Simulation summary

With r2SCAN+SOC, we obtain for BaAuGa2 (Cmcm) an energy of formation of -0.60 eV per atom.
With DFT-HSE06, we obtain for tetragonal CaAuAs (calcium gold arsenide) (P4/nmm) (remark: doubtful: it includes the strain energy of another functional's geometry) an energy of formation of -0.78 eV per atom.
Calculations on L12 AuCu3 (Pm-3m) with DFT-PBEsol yield a lattice constant a of 3.731 Å, a density of 12.39 g/cm³ and a mean distance to the nearest neighbour of 2.638 Å. In the lab, it shows a = 3.76 Å (Cu3Au type (L1_2)).
With vdW-DF-cx, we obtain for orthorhombic intermetallic AgZn<sub>5</sub> (Cmmm) (-2.25% uniaxial strain along [010], other dimensions held) a theoretical band gap of 0.00 eV.
Calculations on cubic CoNi<sub>3</sub>Se<sub>4</sub> (cobalt nickel selenide) (P-43m) (-1.5% biaxial strain in the (110) plane) with DFT-r2SCAN yield a net moment of 0.18 μB per atom.
Calculations on hexagonal close-packed Ru (+1.5% uniaxial strain along [11-20]) with GFN1-xTB (tight binding) yield a volume of 14.2 Å³ per atom. When unstrained Ru (P63/mmc) is measured, the volume is 13.55 Å³/atom (diffraction).
With evGW0@r2SCAN, we obtain for rhombohedral Mg<sub>2</sub>GaAl<sub>3</sub>O<sub>8</sub> (magnesium gallium aluminum oxide) (R3m) a theoretical band gap of 6.86 eV.
With BEEF-vdW, we obtain for Ge$_2$Pd$_2$U (I4/mmm, No. 139) (remark: not the ground state) a density of states within about 0.2 eV of the Fermi level of 1.312 states/eV per atom, a spin polarisation near the Fermi level of 46.24 % and a largest spin moment on one atom of 2.481 μB. As measured, it has an ordered moment of 1.97 μB (powder, for U, 4.2 K, neutron diffraction).
With DFT-PBEsol, we obtain for tetragonal intermetallic FePt<sub>3</sub>Cd<sub>2</sub> (P4/mmm) (on the lattice of FePt3Zn2) a density of states within about 0.2 eV of the Fermi level of 0.588 states/eV per atom, a spin polarisation near the Fermi level of -52.79 % and a largest spin moment on one atom of 2.974 μB.
With MS2, we obtain for AgBiTe2 (P4/mmm) an energy of formation of -0.04 eV per atom.
Calculations on hexagonal BiTe (bismuth telluride) (P6<sub>3</sub>/mmc) with DFT (LDA) yield an energy of formation of 0.15 eV per atom. Experimentally, BiTe (P-3m1) has a formation enthalpy of -34 kJ/mol, or -0.1762 eV/atom (298 K, EMF of concentration cells).
Calculations on tetragonal intermetallic YSc<sub>2</sub>Pd<sub>3</sub> (P4/mmm) with DFT-r2SCAN yield a volume of 19.1 Å³ per atom.
Calculations on tetragonal intermetallic FeIr<sub>2</sub>Zn (P4/mmm) with r2SCAN+SOC yield a net moment of 0.00 μB per atom.
Calculations on rhombohedral La<sub>4</sub>Ti<sub>3</sub>O<sub>12</sub> (lanthanum titanium oxide) (R-3) with DFT-PBEsol yield a mean electron mass of 1.60 electron masses.
Calculations on GdO2 (Fm-3m) with DFT-r2SCAN yield a net moment of 2.00 μB per atom.
Calculations on rhombohedral KTlCl<sub>2</sub> (potassium thallium chloride) (R-3m) with N12 yield a theoretical smallest direct gap of 3.874 eV.
Calculations on GaAlPAs (Cm) with HSE06@PBE yield a theoretical smallest direct gap of 2.280 eV.
With SevenNet-l3i5 (machine-learned potential), we obtain for orthorhombic Hf<sub>3</sub>PAs (Cmcm) (remark: doubtful: it relaxed to a cell whose proportions differ from the given one's by over 8%) a volume of 19.7 Å³ per atom.
With PET-OMAD-S (machine-learned potential), we obtain for fluorite-type AuAl<sub>2</sub> a shear modulus (Hill average) of 36.29 GPa, a Young's modulus (Hill average) of 97.29 GPa, an elastic constant C11 of 133.2 GPa, an elastic constant C12 of 85.84 GPa, an elastic constant C44 of 48.33 GPa and a Poisson's ratio (Hill average) of 0.340.
Calculations on orthorhombic intermetallic WRu (Imma) with DFT-r2SCAN yield a density of 15.63 g/cm³, a mean distance to the nearest neighbour of 2.623 Å, a lattice constant a of 3.053 Å, a lattice constant b of 4.422 Å, a lattice constant c of 8.968 Å and a mean distance from the W site to its 8 nearest neighbours of 2.659 Å.
Calculations on tetragonal intermetallic MoCo<sub>3</sub> (I4/mmm) with DFT-PBEsol yield a net moment of 0.41 μB per atom.
With MACE-MPA-0 (machine-learned potential), we obtain for tetragonal LaCu<sub>2</sub>O<sub>4</sub> (lanthanum copper oxide) (I4<sub>1</sub>/a) a shear modulus (Hill average) of 45.19 GPa, a Young's modulus (Hill average) of 122.0 GPa, an elastic constant C11 of 176.6 GPa, an elastic constant C12 of 98.37 GPa, an elastic constant C13 of 100.3 GPa and an elastic constant C33 of 303.9 GPa.
With SevenNet-0 (machine-learned potential), we obtain for rhombohedral HgBiP (mercury bismuth phosphide) (R3m) (remark: doubtful: it relaxed to a cell whose proportions differ from the given one's by over 8%) an elastic constant C44 of 1.28 GPa, a Poisson's ratio (Hill average) of 0.420, a longitudinal speed of sound in a polycrystal of 1.881 km/s, a transverse speed of sound in a polycrystal of 0.699 km/s and an elastic Debye temperature of 76.57 K.
Calculations on MgAg2GeSe4 (Fmm2) with DFT-PBEsol (remark: doubtful: the gap is so narrow that the bands may be crossed or inverted) yield a theoretical band gap of 0.08 eV.